Computed values

Zn2Cd4S5Te (space group P3m1), at 1 GPa | PBE0+D4 | calculated min. direct gap 1.798 eV
Ti2SrBaO6 (space group Amm2), at 2 GPa | r²SCAN | hole effective mass (harmonic mean over directions) 1.200 m0
cubic BiK3 | PET-OMat-S (machine-learned potential) | mean atomic volume 41.7 Å^3/atom; vs experimental value: BiK3 (P63/mmc): volume = 45.17 Å³/atom (diffraction)
ordered GeS0.5Se0.5 (space group P21/m) | GLLB-SC | CBM effective mass 0.27 m0